Compound, Symmetry, System, Theory, Result, experimental value
orthorhombic Cu2ZnSiS4, -, +1.5% axial strain in the [001] direction, HSE06 hybrid DFT, theoretical minimum direct energy gap 2.683 eV, "unstrained Cu2ZnSiS4 (wurtz-stannite, Pmn21): smallest direct gap 3.32 eV (300 K)"
MgCd3Se2Te2, "P3m1, #156", at 8 gigapascals, HSE06 hybrid DFT, theoretical minimum direct energy gap 1.618 eV, -
thortveitite-type Sc2Si2O7, -, -, HSE06 hybrid DFT, theoretical minimum direct energy gap 6.565 eV, -
Ag4S3O3, "P1, #1", (100) plane strained biaxially by +1%, HSE06 hybrid DFT, theoretical minimum direct energy gap 0.914 eV, -
RbSbF6, "Fm-3m, #225", -, HSE06 hybrid DFT, theoretical minimum direct energy gap 7.934 eV, -
Ba2TlNbO6, "Fm-3m, #225", -, SCAN+rVV10, theoretical minimum direct energy gap 2.913 eV, -
FrCsAgScCl6, "F-43m, #216", -, HSE06 hybrid DFT, theoretical minimum direct energy gap 4.997 eV, -
MgSnO3, P21/m, +3% biaxial strain in the (001) plane, SOGGA11-X, theoretical minimum direct energy gap 5.391 eV, -
LaScO3, "P-6m2, #187", -, DFT (PBEsol), theoretical minimum direct energy gap 1.921 eV, LaScO3 (Pnma): band gap 6.0 eV (onset of optical conductivity)
moganite (SiO2), -, "under biaxial strain of +3% in the (100) plane, other dimensions fixed", HSE06 hybrid DFT, theoretical minimum direct energy gap 7.768 eV; energy difference ΔE with respect to the unstrained lattice 4.317 meV/atom; direction-averaged in-plane stress σ_ip (positive for tension) 1.986 GPa, "unstrained SiO2 (P42/mnm): optical gap 8.75 eV (single crystal, 290 K, optical absorption threshold)"
RbNaLiSb, "R3m, #160", -, HSE06 hybrid DFT, theoretical minimum direct energy gap 0.676 eV, -
InB4N5, "I-4m2, #119", -, HSE06 hybrid DFT, theoretical minimum direct energy gap 2.965 eV, -
Rb2Li2CaZnSe4, "C222, #21", -, GW (G₀W₀@r²SCAN), theoretical minimum direct energy gap 4.043 eV, -
Cs3Rb2AgSb2, "R-3m, #166", -, HISS, theoretical minimum direct energy gap 2.018 eV, -
LaTeF, "P-6m2, #187", -, B3PW91, theoretical minimum direct energy gap 1.842 eV, -
AuPbCl3, "Pm, #6", lattice parameters set to AgPbCl3 values, HISS, theoretical minimum direct energy gap 4.885 eV, -